Simulation summary

Compound, Symmetry, Functional, Average volume per atom [Å^3/atom], lab value
Ni13O14, R-3, r2SCAN+U, 9.3, -
Ruddlesden-Popper Sr3Fe2O6, I4/mmm, HSE06, 13.8, -
URhGa2, Cmcm, r²SCAN, 18.1, -
MgAlB5C3, Pm, HSE06, 9.0, -
RuIrVO6, P4_2nm, r²SCAN, 10.3, -
rock-salt ScS, Fm-3m, r2SCAN+D4, 17.5, volume 17.23 Å³/atom (diffraction)
Na2MgSn, Cmcm, GGA-PBE, 29.9, "Na2MgSn (P63/mmc): volume 27.85 Å³/atom (293 K, diffraction)"
Sc6ZnGa, Amm2, r²SCAN, 22.1, -
Sr4Cu5O10, P-1, r2SCAN+rVV10, 13.7, -
Tl2HgBr4, Pbam, r2SCAN+rVV10, 32.9, -
SrSm2Se4, I-42d, r2SCAN+rVV10, 25.4, -
paraelectric antimony sulfide iodide, -, optB86b-vdW, 29.7, volume 29.49 Å³/atom (diffraction)
NaAgBi2S4, Cmc2_1, r2SCAN+D3, 24.4, -
In4Hf3O12, P-1, r²SCAN, 12.3, -
CeNi2Ge2, I4/mmm, r²SCAN, 16.7, -
Mn5B2P, I4/mcm, r²SCAN, 9.9, -
Tl2MnCr2O6, P2_1/c, r2SCAN+rVV10, 13.1, -
BaAgSF, P4/nmm, r²SCAN, 21.1, -
K9Rh2O9, P1, r²SCAN, 18.9, -
CeNiC2, Cc, r²SCAN, 13.2, -
USc2Zr2Pt5, Cmcm, r²SCAN, 19.7, -
ordered KI0.75Cl0.25, Pm-3m, GGA-PBE, 43.4, -
Al2ZrTe6, Pm, r2SCAN+D4, 34.3, -
TlTaF6, Fm-3m, HSE06, 27.2, -